DFT results

PET-OMAD-S (machine-learned potential) predicts that HfGeN₂ in P4/mmm has an arithmetic mean of the Voigt and Reuss shear moduli of 97.41 GPa, a modulus of elasticity (Hill average) of 253.8 GPa, an elastic stiffness coefficient c11 of 373.7 GPa, an elastic stiffness coefficient c12 of 131.2 GPa, an elastic stiffness coefficient c13 of 124.5 GPa and an elastic stiffness coefficient c33 of 423.2 GPa.

DFT (LDA) predicts that zirconium tungsten silicide (ZrWSi₄) in F222 has a near-Fermi-level density of states (DOS, window half-width ≈ 0.2 eV) of 0.296 states/eV per atom.

WC gives MoO₂ (molybdenum dioxide) in Fm3̄m a calculated E_gap of 0.25 eV.

PET-OMat-S (machine-learned potential) gives CoNiSi in F-43m an arithmetic mean of the Voigt and Reuss shear moduli of 19.53 GPa, a modulus of elasticity (Hill average) of 56.32 GPa, an elastic stiffness coefficient c11 of 180.6 GPa, an elastic stiffness coefficient c12 of 151.1 GPa, an elastic stiffness coefficient c44 of 23.55 GPa and a VRH Poisson's ratio of 0.442.

DFT (r2SCAN) predicts that B1 indium nitride (in the ZrN lattice) has an arithmetic mean of the Voigt and Reuss shear moduli of 126.5 GPa, a modulus of elasticity (Hill average) of 320.9 GPa, an elastic stiffness coefficient c11 of 374.9 GPa, an elastic stiffness coefficient c12 of 159.3 GPa and an elastic stiffness coefficient c44 of 140.7 GPa.

GFN1-xTB (tight binding) predicts that fluorite-type cobalt disilicide in Fm3̄m (-1.5% (111) biaxial strain) has a total energy per atom referenced to zero strain of 4.289 meV per atom and an avg. in-plane stress (+ = tension) of -3.451 GPa.

DFT (r2SCAN) gives ordered Hg₀.₅Zn₀.₅Se in P3m1 (+1.6% (101̄0) biaxial strain) a total energy per atom referenced to zero strain of 3.466 meV per atom and an avg. in-plane stress (+ = tension) of 1.396 GPa.

DFT-PBE predicts that InSb (indium antimonide) has a V/N of 36.1 Å^3/atom. Experimentally, it has a volume of 34.12 Å³/atom (diffraction).